Simulation summary

According to DFT-HSE06, ordered Ga$_{1.25}$Al$_{0.75}$O$_3$ [#8] has a volume of 10.0 Å³ per atom.

Experiment gives Zr3N4 (I-43d) a volume of 10.94 Å³/atom (diffraction). According to DFT-r2SCAN, Zr3N4 [Pnma] has a volume of 12.4 Å³ per atom.

According to r2SCAN+rVV10, TmAuTe$_2$ [#164] has a volume of 27.1 Å³ per atom.

At the DFT-r2SCAN level, monoclinic Li5ErO4 [P2/c, No. 13] shows a volume of 9.5 Å³ per atom.

According to DFT-r2SCAN, CaGeSi [#187] has a volume of 21.8 Å³ per atom.

According to DFT-r2SCAN, PrTa$_2$Si$_2$C [#123] has a volume of 17.4 Å³ per atom.

At the r2SCAN+rVV10 level, YTh$_2$As$_2$Se [#71] shows a volume of 25.8 Å³ per atom.

According to DFT-r2SCAN, ordered Na$_{1.5}$Li$_{1.5}$As [#11] has a volume of 20.2 Å³ per atom.

At the DFT-r2SCAN level, Be$_7$SiN$_6$ [#115] shows a volume of 7.2 Å³ per atom.

At the DFT-r2SCAN level, BaPt$_4$Sn$_6$P$_6$ [#148] shows a volume of 20.4 Å³ per atom.

According to DFT-r2SCAN, Ba$_3$Al$_7$Si$_{16}$ [#218] has a volume of 22.8 Å³ per atom.

According to DFT-PBEsol, Ta$_2$Zn$_3$Al$_{14}$Ge [#166] has a volume of 15.9 Å³ per atom.

According to DFT-HSE06, InSBr (indium thiobromide) [#14] has a volume of 31.2 Å³ per atom.

According to DFT-PBEsol, Pr$_2$MgNiO$_6$ [#14] has a volume of 11.2 Å³ per atom.

At the r2SCAN+U level, CmVO4 [I41/amd] shows a volume of 14.3 Å³ per atom.

At the DFT-r2SCAN level, TlSbO2 [Cc] shows a volume of 21.4 Å³ per atom.

According to DFT-r2SCAN, GePoO$_4$ [#88] has a volume of 11.8 Å³ per atom.

When Ca2SnO4 (Pbam) is measured, the volume is 13.02 Å³/atom (diffraction). At the DFT-r2SCAN level, Ca$_2$SnO$_4$ (dicalcium stannate) [#61] shows a volume of 13.5 Å³ per atom.

According to DFT-r2SCAN, Co$_{21}$Ge$_2$B$_6$ [#225] has a volume of 9.7 Å³ per atom.

At the DFT-r2SCAN level, Ba$_2$ZrTeO$_6$ [#160] shows a volume of 15.6 Å³ per atom.

At the DFT-HSE06 level, Zn$_2$GaPN$_4$ [#31] shows a volume of 10.6 Å³ per atom.

According to r2SCAN+rVV10, Cd$_2$InAsS$_2$ [#36] has a volume of 26.1 Å³ per atom.

As measured, AuOCl (R-3) has a volume of 18.98 Å³/atom (diffraction). At the HSE06+D3 level, AuOCl (gold(III) oxide chloride) [#148] shows a volume of 18.8 Å³ per atom.

According to r2SCAN+rVV10, Cs$_8$Hf$_5$O$_2$H$_2$F$_{30}$ [#2] has a volume of 17.0 Å³ per atom.